DFT results

r²SCAN run on rock-salt SnSb [Fm-3m], +0.5% uniaxial strain along [001] finished: DOS within ~0.2 eV of E_F = 0.392 states/eV per atom, mean Fermi speed = 14.36 10⁵ m/s, E_strain = 0.246 meV per atom, axial stress under uniaxial loading (tensile positive) = 0.605 GPa
r²SCAN run on YPt2CdP [P4/nmm] finished: DOS within ~0.2 eV of E_F = 0.451 states/eV per atom
r²SCAN run on CoNiO4Pd2 [P2/m] finished: DOS within ~0.2 eV of E_F = 0.413 states/eV per atom, spin polarization near the Fermi level = 75.90 %, highest spin magnetic moment among all atomic sites = 1.051 μ_B
GGA-PBEsol run on MoC [Cmcm], on the lattice of MoB finished: DOS within ~0.2 eV of E_F = 0.497 states/eV per atom, mean Fermi speed = 5.239 10⁵ m/s
GGA-PBE run on CoRu [R-3m], constrained to the RuIr lattice finished: DOS within ~0.2 eV of E_F = 1.736 states/eV per atom, mean Fermi speed = 3.319 10⁵ m/s, spin polarization near the Fermi level = -20.19 %, highest spin magnetic moment among all atomic sites = 1.714 μ_B
r²SCAN run on AsFeNa [P4/nmm] (remark: doubtful) finished: DOS within ~0.2 eV of E_F = 0.462 states/eV per atom
r²SCAN run on NbMoS4 [P-6m2], -0.5% uniaxial strain along [1-100] finished: DOS within ~0.2 eV of E_F = 0.414 states/eV per atom
GGA-PBEsol run on ordered Ta0.2Nb0.8N [Cm], under biaxial strain of -1.5% in the (001) plane finished: DOS within ~0.2 eV of E_F = 0.109 states/eV per atom, E_strain = 11.36 meV per atom, avg. in-plane stress (+ = tension) = -11.45 GPa
GGA-PBEsol run on VMoN2 [P3m1] finished: DOS within ~0.2 eV of E_F = 0.407 states/eV per atom
GGA-PBE run on Ir2PtRuSi4 [Pm] finished: DOS within ~0.2 eV of E_F = 0.334 states/eV per atom
PW91 run on TiMoCo [Ima2] finished: DOS within ~0.2 eV of E_F = 1.040 states/eV per atom
GGA-PBE run on L10 FePd [P4/mmm] finished: DOS within ~0.2 eV of E_F = 0.579 states/eV per atom, mean Fermi speed = 5.141 10⁵ m/s, spin polarization near the Fermi level = -55.31 %, highest spin magnetic moment among all atomic sites = 2.884 μ_B; vs experiment: ordered moment 3.01 μB (for Fe, extrapolated from room temperature to 0 K, by neutron diffraction)
GGA-PBEsol run on bcc Ti finished: DOS within ~0.2 eV of E_F = 2.311 states/eV per atom, mean Fermi speed = 2.953 10⁵ m/s
GGA-PBE run on Cd2GaTb [Fm-3m] (remark: doubtful) finished: DOS within ~0.2 eV of E_F = 1.512 states/eV per atom
r²SCAN run on SnCdSe2 [P4/mmm], on the lattice of SnGeSe2 finished: DOS within ~0.2 eV of E_F = 0.169 states/eV per atom, mean Fermi speed = 7.456 10⁵ m/s
r²SCAN run on AlCoPtTi [Pmmm] finished: DOS within ~0.2 eV of E_F = 0.432 states/eV per atom, mean Fermi speed = 4.173 10⁵ m/s, spin polarization near the Fermi level = 65.20 %, highest spin magnetic moment among all atomic sites = 1.524 μ_B
SCAN run on C2TaW [P4/mmm], constrained to the TaNbC2 lattice finished: DOS within ~0.2 eV of E_F = 0.403 states/eV per atom, mean Fermi speed = 8.356 10⁵ m/s
GGA-PBE run on CoH3Zr [Cmcm], [001]–[010] shear strain: +2.25% finished: DOS within ~0.2 eV of E_F = 0.370 states/eV per atom, spin polarization near the Fermi level = 1.19 %, highest spin magnetic moment among all atomic sites = 0.653 μ_B, E_strain = 0.841 meV per atom, shear component of the stress tensor = 1.504 GPa
vdW-DF-cx run on CaNi2Si [P63/mmc] finished: DOS within ~0.2 eV of E_F = 0.561 states/eV per atom
GGA-PBEsol run on C4CrTi2Zr [C2/m], under biaxial strain of -1% in the (001) plane finished: DOS within ~0.2 eV of E_F = 0.457 states/eV per atom, spin polarization near the Fermi level = 37.77 %, highest spin magnetic moment among all atomic sites = 1.074 μ_B, E_strain = 3.588 meV per atom, avg. in-plane stress (+ = tension) = -5.306 GPa
GGA-PBEsol run on ordered W0.875Mo0.125 [P-4m2], +1.6% [001] uniaxial strain, lateral dimensions fixed finished: DOS within ~0.2 eV of E_F = 0.332 states/eV per atom
DFT-LDA run on HfS4Sn [Cmmm], under biaxial strain of -2% in the (001) plane (remark: doubtful) finished: DOS within ~0.2 eV of E_F = 0.143 states/eV per atom
GGA-PBEsol run on hcp Zn [P63/mmc], pressurized to 15 GPa finished: DOS within ~0.2 eV of E_F = 0.180 states/eV per atom, mean Fermi speed = 12.26 10⁵ m/s, melting point = 1150 K; vs experiment: Zn (P63/mmc) at ambient pressure: melting point 692 K (0.08% Pb)
GGA-PBEsol run on CGeV2 MAX phase finished: DOS within ~0.2 eV of E_F = 0.668 states/eV per atom
GGA-PBEsol run on Ag2MnSnS4 [I-42m] (remark: doubtful) finished: DOS within ~0.2 eV of E_F = 0.099 states/eV per atom, spin polarization near the Fermi level = 22.80 %
DFT-LDA run on AsFPb2 [Pmmn] (remark: doubtful) finished: DOS within ~0.2 eV of E_F = 0.112 states/eV per atom
MS2 run on As2Pd2Sr [I4/mmm] finished: DOS within ~0.2 eV of E_F = 0.378 states/eV per atom
r²SCAN run on CN2Zr3 [Immm], [001]–[010] shear strain: +1.2% finished: DOS within ~0.2 eV of E_F = 0.276 states/eV per atom, E_strain = 0.876 meV per atom, shear component of the stress tensor = 1.886 GPa
GGA-PBEsol run on fcc Co finished: DOS within ~0.2 eV of E_F = 1.183 states/eV per atom, mean Fermi speed = 3.700 10⁵ m/s, spin polarization near the Fermi level = -73.35 %, highest spin magnetic moment among all atomic sites = 1.693 μ_B; vs experiment: Co (cubic close-packed (fcc), nanocrystalline, Fm-3m): ordered moment 1.8 μB (film, 21.6 nm, for Co, 300 K, SQUID magnetometry)
optB88-vdW run on ordered PtGe0.5Si0.5 [Pmc21] finished: DOS within ~0.2 eV of E_F = 0.252 states/eV per atom
LDA (VWN) run on AuCuSn2 [P-3m1], -1.5% uniaxial strain along [0001] finished: DOS within ~0.2 eV of E_F = 0.320 states/eV per atom, mean Fermi speed = 11.34 10⁵ m/s
DFT-LDA run on PtSn4 [Ccce], under biaxial strain of -2.4% in the (001) plane finished: DOS within ~0.2 eV of E_F = 0.291 states/eV per atom, E_strain = 13.66 meV per atom, avg. in-plane stress (+ = tension) = -3.920 GPa